First-principles data

Crystal & Space group & Case & Functional & Remark & Result & lab value \\
\hline
RuRhZnSn & F-43m & neutral Sn vacancy, 32-atom cell, from the pure elements & DFT (PBEsol) & doubtful & E_f 4.34 eV & - \\
WMn2Si & Fm-3m & (110) surface, 4.1 Å film & DFT (PBEsol) & - & magnetic moment per atom 0.49 μB per atom & - \\
palmierite-type Nb2Ba3O8 & - & Ge replacing O (Ge_O) (2-fold site), 1/32 substitution & r2SCAN+D3(BJ)-ATM & - & net μ_spin per cell 2 μB; maximum local spin moment 0.622 μB & - \\
calcium silicon nitride & I-42d & (110)-oriented surface, 7.4 Å thick film & r2SCAN+D3(BJ)-ATM & - & calculated band gap 3.08 eV & bulk CaSiN2 (Pbca): optical gap = 4.5 eV (at an unstated temperature, by diffuse reflectance) \\
AuCu4 & I4/mmm & - & DFT (r2SCAN) & - & density of states within about 0.2 eV of the Fermi energy 0.283 states/eV per atom & - \\
PdRh2 & P-3m1 & neutral interstitial B (B_i), 27-atom supercell, Pd-rich conditions & mBEEF & doubtful: it includes the strain energy of another functional's geometry & E_f -0.63 eV & - \\
TaCaSr2O6 & C2/m & - & OFR2 & - & density of states within about 0.4 eV of the Fermi energy 0.976 states/eV per atom & - \\
Zn5Sc4Sr & P4/mmm & - & PET-OMat-S (machine-learned potential) & - & lowest optical-branch frequency at the BZ center (negative for an imaginary mode) 55.70 cm⁻¹ & - \\
TiPd9Al2 & P4/mmm & Pt substituting for Pd (site 3 of 4), 1 in 36 & hybrid DFT (HSE06) & - & ΔE_sub -0.07 eV & - \\
Ni2As & Fm-3m & - & revTPSS & - & density of states within about 0.4 eV of the Fermi energy 0.801 states/eV per atom & - \\
Al5Mo & R-3c & Cu replacing Mo (Cu_Mo), 1/8 substitution & r2SCAN+D3(BJ)-ATM+SOC & - & ΔE_sub 2.52 eV & - \\
manganese disulfide & R-3m & isolated sheet, 1L & hybrid DFT (HSE06) & - & valence band maximum below the vacuum level 5.98 eV & - \\
TiCr2Ag2Se6 & P-31m & - & hybrid DFT (HSE06) & doubtful & calculated band gap 0.61 eV & - \\
kesterite-type CZTSe & - & - & PBE0-1/3 & doubtful & calculated widest band gap in the vicinity of the Fermi level 1.993 eV & band gap = 1.05 eV (kesterite, direct, at zone centre, diffuse reflectance and transmission) \\
Ti3Co2Pd2As4 & Pm & - & HSE03 & - & density of states within about 0.4 eV of the Fermi energy 0.380 states/eV per atom & - \\
TaY4N5 & I4 & (110)-oriented surface, 10.5 Å thick film & DFT (PBEsol) & - & density of states within about 0.2 eV of the Fermi energy 0.360 states/eV per atom & - \\
Pb3MgS3Se & Cm & (010)-oriented surface, 8.2 Å thick film & DFT (LDA) & - & electron affinity (EA) 3.55 eV & - \\
SrN6 & Fddd & (010)-oriented surface, 5.7 Å thick film & DFT (LDA) & - & valence band maximum below the vacuum level 6.16 eV & - \\
ZrBaSiO5 & C2/c & neutral interstitial H (H_i), 32 atoms per supercell & DFT (PBEsol) & - & net μ_spin per cell 1 μB & - \\
Ag3Sr2BaO6 & C2/m & - & vdW-DF & - & density of states within about 0.4 eV of the Fermi energy 0.255 states/eV per atom; excess enthalpy over a mechanical mixture of P4/mmm SrAgO2 and P4/mmm BaAgO2 6.731 meV atom⁻¹ & - \\
Fe6YSi6 & P6/mmm & (10-11)-oriented surface, 7.4 Å thick film & PET-OMat-S (machine-learned potential) & - & surface energy σ 1.88 J m⁻² & - \\
Tl5ScS4 & C2/m & isolated sheet, 1L & hybrid DFT (HSE06) & - & calculated Eg (direct) 2.033 eV; orientationally averaged effective hole mass (harmonic average) 0.282 m_e & - \\
Pb3Se2Te & P-3m1 & neutral Te vacancy, 24-atom cell, from the pure elements & DFT (PBEsol) & - & E_f 1.99 eV & - \\
Mo5Se8Te2 & - & neutral Se vacancy (V_Se) (site 7 of 8) in a sheet, relative to the pure elements, supercell of 30 atoms & PET-OMAD-S (machine-learned potential) & - & E_f 2.86 eV & - \\
GaCu2LaGe & P4/nmm & (100)-oriented surface, 4.2 Å thick film & hybrid DFT (HSE06) & doubtful: it includes the strain energy of another functional's geometry & surface energy σ 1.32 J m⁻² & - \\
PdRb2H4 & P42/mnm & (100)-oriented surface, 8.7 Å thick film & hybrid DFT (HSE06) & - & electron affinity (EA) 1.16 eV & - \\
PtIn2 & Fm-3m & Cd substituting for Pt, 25% Cd & MS2 & - & density of states within about 0.4 eV of the Fermi energy 0.393 states/eV per atom & - \\
rhombohedral KNbO3 & R3m & Cd substituting for Nb, 1 in 7 & AK13 & - & net μ_spin per cell 3.003 μB; maximum local spin moment 0.451 μB & - \\
CaSrNI & P63mc & neutral N vacancy (V_N), 32 atoms per supercell & hybrid DFT (HSE06) & doubtful: the run may have ended in a false, metastable or unconverged electronic or spin state & calculated widest band gap in the vicinity of the Fermi level 1.157 eV; calculated energy gap between occupied and unoccupied states 0.000 eV; net μ_spin per cell 0.500 μB; maximum local spin moment 0.027 μB & - \\
Nb3Ta5Si6 & Amm2 & - & mBEEF & - & calculated band gap 0.00 eV & - \\
Zn3Pd2Ce & P6/mmm & Ga replacing Zn (Ga_Zn), 1/18 substitution & DFT (PBEsol) & - & a 5.225 Å; cell length c 4.321 Å; mean dopant-site bond length (CN = 8) 2.635 Å; relative variation of the volume per atom 0.045 % & - \\
Pd3RuSc4 & P4/mmm & (110)-oriented surface, 11.3 Å thick film & hybrid DFT (HSE06) & doubtful: it includes the strain energy of another functional's geometry & surface energy σ 1.55 J m⁻² & - \\